Relaxed structures from a DFT study of AlP (F-43m) with Be on 1.56% of the Al sites (3.8×10²⁰ cm⁻³); periodic array of neutral dopants, at the undoped r2SCAN lattice

They can include metastable forms, forms that only their symmetry keeps from distorting, and reference structures, such as a clean host or a free molecule. Many lattices were held, and may come from another functional.

A doped cell (63 Al, 1 Be and 64 P atoms), relaxed in r2SCAN on the undoped crystal's lattice:
128
Lattice="0 10.9567 10.9567 10.9567 0 10.9567 10.9567 10.9567 0" pbc="T T T"
Be 0 0 0
Al 2.702 2.702 0.021
Al 5.478 5.478 0.003
Al 8.255 8.255 0.021
P 1.292 1.292 1.292
P 9.664 9.664 1.292
P 4.099 4.099 1.364
P 6.857 6.857 1.364
Al 2.702 0.021 2.702
Al 0.021 2.702 2.702
Al 5.472 2.739 2.739
Al 2.739 5.472 2.739
Al 8.217 5.485 2.739
Al 5.485 8.217 2.739
Al 10.936 8.255 2.702
Al 8.255 10.936 2.702
P 4.099 1.364 4.099
P 1.364 4.099 4.099
P 6.848 4.108 4.108
P 4.108 6.848 4.108
P 9.593 6.857 4.099
P 6.857 9.593 4.099
P 12.325 9.588 4.101
P 9.588 12.325 4.101
Al 5.478 0.003 5.478
Al 2.739 2.739 5.472
Al 8.217 2.739 5.485
Al 0.003 5.478 5.478
Al 5.478 5.478 5.478
Al 10.953 5.478 5.478
Al 2.739 8.217 5.485
Al 8.217 8.217 5.472
Al 13.692 8.222 5.473
Al 5.478 10.953 5.478
Al 10.957 10.957 5.47
Al 8.222 13.692 5.473
P 4.108 4.108 6.848
P 6.848 6.848 6.848
P 12.327 6.848 6.848
P 9.587 9.587 6.846
P 15.066 9.587 6.848
P 6.848 12.327 6.848
P 12.327 12.327 6.846
P 9.587 15.066 6.848
P 6.857 1.364 6.857
P 9.593 4.099 6.857
P 1.364 6.857 6.857
P 4.099 9.593 6.857
Al 5.485 2.739 8.217
Al 2.739 5.485 8.217
Al 8.217 5.472 8.217
Al 13.692 5.473 8.222
Al 5.472 8.217 8.217
Al 10.955 8.217 8.217
Al 16.441 8.222 8.222
Al 8.217 10.955 8.217
Al 13.697 10.958 8.217
Al 5.473 13.692 8.222
Al 10.958 13.697 8.217
Al 8.222 16.441 8.222
Al 8.255 0.021 8.255
Al 10.936 2.702 8.255
Al 0.021 8.255 8.255
Al 2.702 10.936 8.255
P 6.857 4.099 9.593
P 12.325 4.101 9.588
P 9.587 6.846 9.587
P 15.066 6.848 9.587
P 4.099 6.857 9.593
P 6.846 9.587 9.587
P 12.327 9.587 9.587
P 17.813 9.588 9.588
P 4.101 12.325 9.588
P 9.587 12.327 9.587
P 15.067 12.327 9.587
P 6.848 15.066 9.587
P 12.327 15.067 9.587
P 9.588 17.813 9.588
P 9.664 1.292 9.664
P 1.292 9.664 9.664
Al 8.255 2.702 10.936
Al 2.702 8.255 10.936
Al 5.478 5.478 10.953
Al 10.957 5.47 10.957
Al 8.217 8.217 10.955
Al 13.697 8.217 10.958
Al 5.47 10.957 10.957
Al 10.957 10.957 10.957
Al 16.443 10.957 10.957
Al 8.217 13.697 10.958
Al 13.697 13.697 10.955
Al 10.957 16.443 10.957
P 9.588 4.101 12.325
P 6.848 6.848 12.327
P 12.327 6.846 12.327
P 4.101 9.588 12.325
P 9.587 9.587 12.327
P 15.067 9.587 12.327
P 6.846 12.327 12.327
P 12.327 12.327 12.327
P 17.813 12.325 12.325
P 9.587 15.067 12.327
P 15.066 15.066 12.327
P 12.325 17.813 12.325
Al 8.222 5.473 13.692
Al 5.473 8.222 13.692
Al 10.958 8.217 13.697
Al 8.217 10.958 13.697
Al 13.697 10.955 13.697
Al 10.955 13.697 13.697
Al 16.441 13.692 13.692
Al 13.692 16.441 13.692
P 9.587 6.848 15.066
P 6.848 9.587 15.066
P 12.327 9.587 15.067
P 9.587 12.327 15.067
P 15.066 12.327 15.066
P 12.327 15.066 15.066
P 17.805 15.065 15.065
P 15.065 17.805 15.065
Al 8.222 8.222 16.441
Al 10.957 10.957 16.443
Al 13.692 13.692 16.441
Al 16.435 16.435 16.435
P 9.588 9.588 17.813
P 12.325 12.325 17.813
P 15.065 15.065 17.805
P 17.805 17.805 17.805
